Q: What does AM05 give for KLiSe [P4/nmm] (+0.75% biaxial strain in the (110) plane)?
A: The atomic volume is 25 Å3/atom.
Experimentally, unstrained KLiSe (P4/nmm) has a volume of 24.62 Å³/atom (diffraction).

Q: What does SCAN give for Ca2Si [No. 225]?
A: The atomic volume is 30 Å3/atom.

Q: What does PBEsol give for Ir3RhAl4 [No. 229]?
A: The atomic volume is 13 Å3/atom.

Task: estimate the PET-OMat-S (machine-learned potential) result for TaRhCo2 [P4/mmm].
Answer: atomic volume 13 Å3/atom

Task: estimate the PBEsol result for AlB2 [No. 191].
Answer: atomic volume 8 Å3/atom

Q: What does LDA give for PdAsS [P213]?
A: The atomic volume is 17 Å3/atom.
When it is measured, the volume is 17.56 Å³/atom (diffraction).

Task: estimate the LDA result for graphite (C) [No. 194] (ε_biax = +1% in the (0001) plane).
Answer: atomic volume 9 Å3/atom
Experiment gives unstrained C (P63/mmc) a volume of 8.82 Å³/atom (diffraction).

Q: What does PBEsol give for Li4Zn3CdAs4 [No. 215]?
A: The atomic volume is 18 Å3/atom.

Q: What does LDA give for CsCl-type RuGa (ε_biax = -1% in the (110) plane)?
A: The atomic volume is 13 Å3/atom.
In the lab, unstrained RuGa (Pm-3m) shows a volume of 13.64 Å³/atom (diffraction).

Task: estimate the revPBE+D3(BJ) result for 3C-SiC (uniaxially strained by -2% along [110]).
Answer: atomic volume 10 Å3/atom
As measured, unstrained SiC (F-43m) has a volume of 10.35 Å³/atom (diffraction).

Task: estimate the PET-MAD-S 1.6 (machine-learned potential) result for h-ScN [P63/mmc].
Answer: atomic volume 13 Å3/atom
Experiment gives ScN (Fm-3m) a volume of 11.46 Å³/atom (diffraction).

Q: What does PBE give for Al (pressure: 3 GPa)?
A: The atomic volume is 16 Å3/atom.
As measured, Al (Fm-3m) at ambient pressure has a volume of 16.60 Å³/atom (diffraction).

Task: estimate the LDA result for zinc-blende InP [F-43m].
Answer: atomic volume 25 Å3/atom
Measurements on InP (F-43m) find a volume of 25.03 Å³/atom (diffraction).

Q: What does LDA give for rhombohedral Al4C3 (pressure: 8 GPa)?
A: The atomic volume is 11 Å3/atom.
As measured, Al4C3 (R-3m) at ambient pressure has a volume of 11.42 Å³/atom (diffraction).

Task: estimate the r2SCAN result for Ag (ε_biax = -0.75% in the (001) plane) (remark: doubtful: the k-mesh, or the interpolation on it, may be too coarse).
Answer: atomic volume 17 Å3/atom
When unstrained Ag (Fm-3m) is measured, the volume is 17.05 Å³/atom (293 K, diffraction).

Q: What does vdW-DF-cx give for half-Heusler HfNiSi?
A: The atomic volume is 16 Å3/atom.

Task: estimate the PBEsol result for TaMo3 [P4/mmm].
Answer: atomic volume 16 Å3/atom

Task: estimate the PBEsol result for delafossite InCuO2 [R-3m].
Answer: atomic volume 14 Å3/atom
In the lab, InCuO2 (R-3m) shows a volume of 13.60 Å³/atom (diffraction).

Q: What does GFN1-xTB (tight binding) give for CuAu-type In0.5Ga0.5P (ε_biax = -1% in the (001) plane)?
A: The atomic volume is 24 Å3/atom.

Task: estimate the MACE-MPA-0 (machine-learned potential) result for Cs2AgPCl6 [No. 225].
Answer: atomic volume 29 Å3/atom